Simulation summary

At the r2SCANh level, monoclinic copper germanium sulfide shows a theoretical smallest direct gap of 1.16 eV, a theoretical electronic band gap E<sub>g</sub> with SOC included of 1.15 eV, a density of 4.48 g/cm3 and an E<sub>hull</sub> (compound itself excluded from the hull) of -8 meV atom⁻¹. As measured, it has a band gap of 1.59 eV (exciton photoluminescence) and a density of 4.36 g/cm³. According to HSE, Sc<sub>4</sub>Hf<sub>3</sub>O<sub>12</sub> (P-1) has a theoretical smallest direct gap of 6.09 eV.